Computed values

Experiment gives unstrained ZrO2 (tetragonal, P42/nmc) a = 3.607, c = 5.176 Å (powder, XRD) and a density of 6.1 g/cm³ (theoretical density). At the r2SCAN level, zirconium oxide in No. 137 (+2% uniaxial strain along [100]) shows a lattice parameter c of 5.218 Å, a D_calc of 5.990 g/cm3, an average nearest-neighbor distance of 2.076 Å, a shortest Zr–neighbor distance in the first coordination shell of 2.066 Å, a longest Zr–X distance (X = first-shell neighbor) of 2.097 Å and an average Poisson strain of -0.640 %. According to HSE06, ordered Cd0.75Zn0.25Se0.25Te0.75 in No. 160 (-2.25% biaxial strain in the (10-10) plane) has a lattice parameter c of 43.12 Å, a D_calc of 5.730 g/cm3, an average nearest-neighbor distance of 2.675 Å, a shortest Cd–neighbor distance in the first coordination shell of 2.688 Å, a longest Cd–X distance (X = first-shell neighbor) of 2.804 Å and an εzz (z normal to the (10-10) plane) of 2.163 %. At the r2SCAN level, Mo2VTiO6 in No. 146 (+3.6% biaxial strain in the (0001) plane) (remark: doubtful: the cells may be in different spin or electronic states, so their differences needn't come from the stated change) shows a lattice parameter c of 13.92 Å and a D_calc of 5.902 g/cm3. According to r2SCAN, AgRbSiF6 in No. 149 (remark: doubtful: two programs disagree under PBEsol) has a lattice parameter c of 5.383 Å. According to HSE06+D3, H3OBr in No. 160 (remark: doubtful: two programs disagree under rVV10) has a lattice parameter c of 9.362 Å. When unstrained SrCO3 (strontianite, Pnma) is measured, the density is 3.75 g/cm³ (printed as specific gravity). According to HSE06, strontium carbonate in No. 160 (-2.25% biaxial strain in the (11-20) plane) has a lattice parameter c of 8.424 Å, a D_calc of 3.857 g/cm3, an average nearest-neighbor distance of 1.527 Å, a shortest Sr–neighbor distance in the first coordination shell of 2.509 Å, a longest Sr–X distance (X = first-shell neighbor) of 2.754 Å and an εzz (z normal to the (11-20) plane) of 1.274 %. In the lab, unstrained BiVO4 (pucherite, Pbcn) shows a density of 6.63 g/cm³ (calculated from unit cell, X-ray). In the lab, unstrained BiVO4 (tetragonal scheelite type, I41/a) shows a = 5.147, c = 11.722 Å. At the r2SCAN level, tetragonal scheelite BiVO4 in I41/a (-3% biaxial strain in the (110) plane) shows a lattice parameter c of 11.27 Å, a D_calc of 7.285 g/cm3, an average nearest-neighbor distance of 1.828 Å, a shortest V–neighbor distance in the first coordination shell of 1.713 Å, a longest V–X distance (X = first-shell neighbor) of 1.726 Å and an εzz (z normal to the (110) plane) of 3.022 %. When AgGaS2 (I-42d) is measured, a = 5.74, c = 10.26 Å (powder XRD). According to r2SCAN, chalcopyrite AGS (remark: doubtful: two programs disagree under PBEsol) has a lattice parameter c of 10.40 Å. In the lab, unstrained HgS (P3121) shows a density of 8.09 g/cm³ (vermilion). In the lab, unstrained HgS (α (cinnabar), P3121) shows a = 4.142, c = 9.489 Å. According to r²SCAN+D3(BJ), cinnabar (mercuric sulfide) in No. 154 (-3% biaxial strain in the (10-10) plane) has a lattice parameter c of 9.270 Å, a D_calc of 8.264 g/cm3, an average nearest-neighbor distance of 2.389 Å, a shortest Hg–neighbor distance in the first coordination shell of 2.385 Å, a longest Hg–X distance (X = first-shell neighbor) of 2.395 Å and an εzz (z normal to the (10-10) plane) of 2.896 %. Measurements on unstrained In2S3 (R-3c) find a = 6.561, c = 17.57 Å (diffraction). Measurements on unstrained In2S3 (β, I41/amd) find a density of 4.63 g/cm³ (300 K). At the HSE06 level, In2S3 in R-3c (-0.5% biaxial strain in the (10-10) plane) shows a lattice parameter c of 17.58 Å, a D_calc of 4.915 g/cm3, an average nearest-neighbor distance of 2.553 Å, a shortest In–neighbor distance in the first coordination shell of 2.551 Å, a longest In–X distance (X = first-shell neighbor) of 2.711 Å and an εzz (z normal to the (10-10) plane) of 0.508 %. At the r2SCAN level, MgZn5Te6 in P3m1 (-1.6% biaxial strain in the (10-10) plane) shows a lattice parameter c of 21.13 Å, a D_calc of 5.360 g/cm3, an average nearest-neighbor distance of 2.634 Å, a shortest Zn–neighbor distance in the first coordination shell of 2.620 Å, a longest Zn–X distance (X = first-shell neighbor) of 2.661 Å and an εzz (z normal to the (10-10) plane) of 1.273 %. According to r2SCAN, ZrKCs2OH5 in No. 107 (-1% uniaxial strain along [100]) has a lattice parameter c of 9.581 Å, a D_calc of 3.364 g/cm3, an average nearest-neighbor distance of 2.313 Å, a shortest Cs–neighbor distance in the first coordination shell of 3.229 Å, a longest Cs–X distance (X = first-shell neighbor) of 3.472 Å and an average Poisson strain of 0.253 %. At the r2SCAN level, Ga2Al2BP5 in R3m (+1.5% biaxial strain in the (10-10) plane) shows a lattice parameter c of 46.95 Å, a D_calc of 3.122 g/cm3, an average nearest-neighbor distance of 2.251 Å, a shortest P–neighbor distance in the first coordination shell of 1.989 Å, a longest P–X distance (X = first-shell neighbor) of 2.387 Å and an εzz (z normal to the (10-10) plane) of -0.893 %. According to r2SCAN, Rb2Ca2SbBi in No. 99 (-3% uniaxial strain along [100]) has a lattice parameter c of 8.692 Å, a D_calc of 3.895 g/cm3, an average nearest-neighbor distance of 3.370 Å, a shortest Rb–neighbor distance in the first coordination shell of 3.774 Å, a longest Rb–X distance (X = first-shell neighbor) of 4.918 Å and an average Poisson strain of 0.663 %. Experiment gives unstrained ZnO (hexagonal (6mm), P63mc) a density of 5.68 g/cm³ (single crystal). Experiment gives unstrained ZnO (wurtzite, P63mc) a = 3.25, c = 5.213 Å (298 K). At the HSE06 level, wurtzite ZnO in P63mc (-2.4% biaxial strain in the (10-10) plane) shows a lattice parameter c of 5.098 Å, a D_calc of 5.789 g/cm3, an average nearest-neighbor distance of 1.965 Å, a shortest Zn–neighbor distance in the first coordination shell of 1.965 Å, a longest Zn–X distance (X = first-shell neighbor) of 1.974 Å and an εzz (z normal to the (10-10) plane) of 2.589 %. According to r2SCAN, Ag2CuSbTe4 in I-42m (+1% uniaxial strain along [100]) has a lattice parameter c of 12.85 Å, a D_calc of 6.030 g/cm3, an average nearest-neighbor distance of 2.657 Å, a shortest Cu–neighbor distance in the first coordination shell of 2.580 Å, a longest Cu–X distance (X = first-shell neighbor) of 2.580 Å and an average Poisson strain of -0.408 %. According to HSE06+D3, H6O2ICl in No. 160 (remark: doubtful: two programs disagree under rVV10) has a lattice parameter c of 20.40 Å. According to r2SCAN, TiSiC2 in No. 115 (+2.4% uniaxial strain along [100]) has a lattice parameter c of 4.571 Å, a D_calc of 3.487 g/cm3, an average nearest-neighbor distance of 1.946 Å, a shortest C–neighbor distance in the first coordination shell of 1.910 Å, a longest C–X distance (X = first-shell neighbor) of 2.041 Å and an average Poisson strain of -0.545 %. According to r2SCAN, Co2Sn2Si in P-3m1 (remark: doubtful: two programs disagree under PBEsol) has a lattice parameter c of 6.751 Å. According to HSE06, NaKCsAs in No. 164 (remark: doubtful: two programs disagree under PBEsol) has a lattice parameter c of 12.13 Å. According to HSE06, Au3RbSi in No. 160 (+1% biaxial strain in the (11-20) plane) has a lattice parameter c of 8.832 Å, a D_calc of 9.761 g/cm3, an average nearest-neighbor distance of 2.643 Å, a shortest Si–neighbor distance in the first coordination shell of 2.446 Å, a longest Si–X distance (X = first-shell neighbor) of 2.653 Å and an εzz (z normal to the (11-20) plane) of -0.844 %. According to HSE06, Zn2Hg2BeSe5 in No. 119 (-2.4% uniaxial strain along [100]) has a lattice parameter c of 29.92 Å, a D_calc of 6.515 g/cm3, an average nearest-neighbor distance of 2.445 Å, a shortest Zn–neighbor distance in the first coordination shell of 2.449 Å, a longest Zn–X distance (X = first-shell neighbor) of 2.469 Å and an average Poisson strain of 0.693 %. According to r2SCAN, ordered In0.8Al0.2N in No. 160 (-3% uniaxial strain along [1-100]) has a lattice parameter c of 42.70 Å, a D_calc of 6.428 g/cm3, an average nearest-neighbor distance of 2.062 Å, a shortest N–neighbor distance in the first coordination shell of 1.859 Å, a longest N–X distance (X = first-shell neighbor) of 2.188 Å and an average Poisson strain of 0.949 %. According to r²SCAN+D3(BJ), Pt3HfS8 in No. 164 (remark: doubtful) has a lattice parameter c of 21.23 Å.